Computed values

We ran DFT-r2SCAN on Li₂RhIn (F-43m) and found that its E_form is -0.41 eV atom⁻¹.
When Pd₄H (Pm-3m) is calculated with DFT-r2SCAN, the bulk modulus B0 is 179 GPa.
We ran r2SCAN+rVV10 on CaYBiSe₄ (Pnma) and found that its magnetization M is 0.00 μB per atom.
When P_O in Bi₂Ge₃O₉ (P6₃/m) is calculated with r2SCAN, against HSE06's band edges, the defect emission peak energy is 1.76 eV and the classical carrier capture barrier ΔEb is 1.12 eV.
When the DyMn₆Ge₆ (0001) surface (P6/mmm) (slab: large) is calculated with RPBE, the DFT (RPBE) adsorption energy for H* is -0.70 eV, the DFT (RPBE) adsorption energy for N* is -0.72 eV and the RPBE adsorption energy difference E_ads(H) − E_ads(N) is 0.013 eV.
We ran band alignment in G0W0 (on r2SCAN's bands) on the cubic strontium titanate (110) surface and found that its E_vac − E_VBM at the G0W0 level is 7.25 eV and its E_vac − E_CBM (G0W0, most stable face) is 3.62 eV. Experimentally, SrTiO3 (Pm-3m) has an electron affinity of 3.9 eV. Experimentally, SrTiO3 (cubic perovskite, Pm-3m) has an ionisation energy of 7.5 eV ((001) face, photoelectron spectroscopy).
When magnesium niobate (P4₂/mnm) is calculated with DFT-r2SCAN, the E_form is -2.96 eV atom⁻¹. As measured, MgNb2O6 (Pbcn) has a formation enthalpy of -2576 kJ/mol (powder, DSC heat of reaction of MgO with Nb2O5).
When molybdenum dibromide dioxide (Cc) (scheme: MBD-FI, parts: layers) is calculated with HSE06 without dispersion (on r2SCAN+D4's structures), the HSE06 interlayer binding energy without van der Waals correction is -0.5 meV/Å².
When Fe_Cu in Cu₂ZnSiTeSe₃ (Cm) is calculated with the study of a defect (r2SCAN, against HSE06's band edges), the mid-gap defect formation energy in the most favourable chemical-potential limit is 0.93 eV.
We ran DFT-r2SCAN on the HfZr₄C₄ (100) surface (P-1) and found that its E_surf is 1.85 J m⁻².
We ran DFT-r2SCAN on Zr26RuO54 (Fm-3m) and found that its E_form is -3.59 eV atom⁻¹.
When Pd₅AlGe (P4/mmm) is calculated with DFT-r2SCAN, the magnetization M is 0.00 μB per atom.